At the r2SCAN level, the (01-12) surface of corundum-type In2O3 (space group R-3c) (remark: on (01−12), next to In and O) shows a r2SCAN dissociative adsorption energy of H2 (adjacent fragments) of -0.76 eV.
According to r2SCAN, a neutral U monovacancy in UPt2Ga (space group Pnma) (U-rich conditions) has an energy of formation of 3.0 eV.
According to HSE06, Mg3Te2Se (space group Cmc21) has a calculated VBM–CBM gap of 3.3 eV.
According to r2SCAN, the (100) surface of BaSrO2 (space group I41/amd) has an ionisation energy of 3.2 eV.
According to r2SCAN+rVV10, Fe4Ni (space group R-3m) has a maximum local magnetic moment of 2.96 μB, a saturation magnetisation μ_0M_s of 2.44 T, an absolute value of the spin polarization at EF of 55 % and a lowest energy among non-FM spin configurations, referenced to FM of 138 meV per magnetic atom. As measured, Fe0.8Ni0.2 (alloy) has a saturation moment per atom of 2.22 μB.
According to PBE0, Ca7Mg4CdO12 (space group P3m1) has a calculated VBM–CBM gap of 5.8 eV.
At the r2SCAN+rVV10 level, LiMgGaF6 (space group P42nm) shows a shear elastic modulus of 47 GPa and an E-modulus of 121 GPa.
At the r2SCAN level, the Gd2GeO5 (1 0 0) surface (space group P21/c) shows an ionisation energy of 5.9 eV.
According to r2SCAN, C14 MgCo2 (space group P63/mmc) has a calculated VBM–CBM gap of 0.0 eV.
According to r2SCAN, B2 ScAg (space group Pm-3m) has an average volume per atom of 20 Å^3/atom. When it is measured, the volume is 19.86 Å³/atom (diffraction).
According to r2SCAN+rVV10, the LiInSe2 (1 2 0) surface (space group Pna21) has a γ_surf of 0.5 J/m².
According to r2SCAN+rVV10, BiSc7S5 (space group Cmcm) has a formation enthalpy of -1.8 eV atom⁻¹.
At the the study of a defect (r2SCAN, against HSE06's band edges) level, a Sn substitutional on Mo in Cu2MoO4 (space group Fddd) shows a ΔEf of the defect at midgap under optimal growth conditions for its formation of 2.50 eV.
According to r2SCAN, the Hf6PtSn2 (11-21) surface (space group P-62m) has a γ_surf of 1.8 J/m².
According to r2SCAN, Y2Fe2Ga2C (space group C2/m) has a formation enthalpy of -0.5 eV atom⁻¹.
At the r2SCAN+rVV10 level, CdGaSbTe (space group R3m) shows an equilibrium morphology flatness of 1 and an average surface energy γ_avg of the Wulff particle of 0.486 J/m².
At the r2SCAN+rVV10 level, the Y4Mo4O11 (0 1 1) surface (space group Pbam) shows a γ_surf of 2.2 J/m².
According to r2SCAN, matlockite-type BaClF (space group P4/nmm) has an average volume per atom of 23 Å^3/atom. In the lab, it shows a volume of 23.56 Å³/atom (diffraction).
At the the study of doping limits (r2SCAN, against HSE06's band edges) level, beta-ZnMoO4 shows an EC − EF at the n-type doping limit of -0.15 eV, a p-type pinning energy relative to the VBM of 1.73 eV and a min(n-type doping limit below CBM, p-type doping limit above VBM) of -0.15 eV.
According to r2SCAN+rVV10, BaZnVF7 (space group P21/c) has a bulk modulus K of 73 GPa.
According to HSE06, Li2SnI6 (space group P-31c) has a calculated minimum vertical gap between the valence and conduction bands of 1.41 eV.
At the r2SCAN level, a (1 1 -1) slab of urusovite CuAlO(AsO4) shows a γ_surf of 1.0 J/m².
At the r2SCAN level, a neutral O vacancy in MgZr(BO3)2 (space group R-3) shows a vacancy-induced change in total magnetic moment of 0.00 μB.
According to r2SCAN, Zn17CrW18N36 (space group C2/m) has an average volume per atom of 10 Å^3/atom.
According to r2SCAN, NbRu2Be (space group Fm-3m) has a bulk modulus K of 241 GPa.
According to HSE06, Mn3TeO6 (space group R-3) has a formation enthalpy of -1.7 eV atom⁻¹.
According to r2SCAN, the HfNb2Mo (1 0 3) surface (space group Immm) has a work function φ of 3.6 eV.
According to r2SCAN, the Nb4ZnSi (3 3 2) surface (space group P4/mcc) has a γ_surf of 2.5 J/m².
According to r2SCAN, TaN (space group P-62m) has a crystal density of 14.25 g cm⁻³, an E_compound − E_competing phases of -108 meV per atom, a cohesive energy Ec of 7.73 eV atom⁻¹ and a Fermi-level density of states of 0.08 per eV per atom. Measurements on TaN (P-62m) find a density of 14.36 g/cm³ (hexagonal, theoretical (X-ray) density) and a cohesive energy of 7.8 eV per atom (hexagonal, atomization enthalpy at 298 K, thermochemical cycle).
At the r2SCAN+rVV10 level, Y3GaS2 (space group Cmcm) shows a bulk modulus K of 91 GPa.
According to RPBE, the Fe5Si (01-12) surface (space group P-3m1) has a H adsorption energy (RPBE) of -0.66 eV, a S adsorption energy (RPBE) of -2.35 eV and a RPBE adsorption energy difference E_ads(H) − E_ads(S) of 1.69 eV.
According to r2SCAN+rVV10, Nd5GaSe4 (space group I4/m) has a formation enthalpy of -1.9 eV atom⁻¹.